Calculated properties

We ran SevenNet-0 (machine-learned potential) on cubic sodium tantalate (Pm-3m, cubic) (+2% isotropic strain within the (001) plane) and found that its V/N is 13.0 Å^3/atom. Experimentally, unstrained NaTaO3 (Pm-3m) has a volume of 12.15 Å³/atom (diffraction).
We ran DFT (PBEsol) on MgCd5Se3Te3 (P3m1) (-1% uniaxial strain along [0001]) and found that its V/N is 30.9 Å^3/atom.
We ran r2SCAN meta-GGA on BaSrZrTiO6 (Pmm2, orthorhombic) and found that its V/N is 13.6 Å^3/atom.
We ran HSE03 on a sheet of ZrSnS2Se2 (+2% uniaxial strain along a shortest lattice vector, other dimensions held) and found that its calculated minimum vertical band gap is 0.968 eV.
When LaPt (Cmcm) is calculated with r2SCAN meta-GGA, the electronic density of states near the Fermi level (within about 0.2 eV) is 0.730 states/eV per atom, the mean Fermi velocity ⟨v_F⟩ is 5.559 10⁵ m/s and the melting temperature T_m is 1625 K.
When cubic cesium tin bromide (+2% uniaxial strain parallel to [110]) is calculated with PET-OMat-S (machine-learned potential) (remark: without LO-TO splitting), the highest Γ-point phonon frequency is 53 1/cm.
We ran DFT (PBEsol) on HfRuTi2O8 (P2, monoclinic) (constrained to the HfZrTi2O8 lattice) and found that its max. atomic spin moment m_s is 1.373 μ_B.
We ran MACE-MPA-0+D3(BJ) (machine-learned potential) on chalcopyrite copper indium diselenide (I-42d, tetragonal) (-2% uniaxial strain parallel to [001]) (remark: without LO-TO splitting) and found that its highest Γ-point phonon frequency is 215 1/cm. In the lab, unstrained CuInSe2 (I-42d) shows a highest zone-centre phonon of 212 cm⁻¹ (unpolarised far-infrared reflectivity).
When ZnGe4S5 (I4/mmm) is calculated with PET-OMat-S (machine-learned potential), the min. optical phonon freq. at Γ (imag. as negative) is -147.3 1/cm.
When SrZrN2 (R-3m, rhombohedral) is calculated with DFT-LDA, the unit-cell edge length a is 3.316 Å, the cell parameter along the c axis is 17.49 Å, the density ρ is 6.186 g/cc, the avg. NN distance r_NN is 2.330 Å, the d_min(N–first shell) is 2.242 Å and the maximum first-shell bond length around nitrogen is 2.242 Å. As measured, it has a = 3.373, c = 17.676 Å (powder X-ray diffraction).
We ran PW91 on Mg3Cd (Pm-3m, cubic) and found that its electronic density of states near the Fermi level (within about 0.2 eV) is 0.396 states/eV per atom and its mean Fermi velocity ⟨v_F⟩ is 11.04 10⁵ m/s.
We ran PBE+D3(BJ) on BeIBr (Ima2, orthorhombic) (-1.2% isotropic strain within the (001) plane) and found that its calculated bandgap is 4.40 eV.